Simulation summary

| formula | symmetry | case | theory | remark | volume [Å³ per atom] | lab value |
|---|---|---|---|---|---|---|
| O6SnSr2Zr | No. 123 | at 3 GPa | PBEsol | - | 13.4 | - |
| O2Si | No. 182 | - | LDA | - | 14.7 | O2Si (P3221): volume 12.55 Å³/atom (diffraction) |
| Fe5Ni3 | Im-3m | - | MACE-MPA-0 (machine-learned potential) | - | 11.7 | - |
| Al3BC2Mn | No. 194 | - | PBE | - | 11.4 | - |
| Fe2Ni | No. 164 | - | PBEsol | - | 11.0 | - |
| TaCr2 | P63/mmc | - | PET-OMAD-S (machine-learned potential) | - | 13.4 | volume 14.11 Å³/atom (diffraction) |
| PtAg4 | Im-3m | - | PBEsol | - | 21.4 | - |
| Al2Cu3 | R-3m | - | PBEsol | - | 13.1 | - |
| Ge3LaRh | No. 107 | +3% biaxial strain in the (110) plane | MACE-MPA-0 (machine-learned potential) | - | 20.9 | - |
| BaCaSn2O6 | Pm | - | rigid-ion Morse (force field) | doubtful | 13.5 | - |
| MgO3Zn2 | No. 156 | - | PET-OMat-S (machine-learned potential) | - | 12.4 | - |
| Sn | No. 225 | -2.4% uniaxial strain along [111] | GFN1-xTB (tight binding) | - | 19.9 | unstrained Sn (I41/amd): volume 27.06 Å³/atom (298 K, diffraction) |
| C15 ScAl2 | Fd-3m | at 3 GPa | r2SCAN | - | 17.5 | - |
| GeSi3 | P3m1 | at 2 GPa | GFN1-xTB (tight binding) | - | 22.1 | - |
| MgO6Sn5 | No. 99 | -1.5% biaxial strain in the (001) plane | CHGNet 0.3.0+D3(BJ) (machine-learned potential) | - | 16.4 | - |
| Ag3In2Sn | No. 123 | +0.75% uniaxial strain along [100] | r2SCAN | - | 20.9 | - |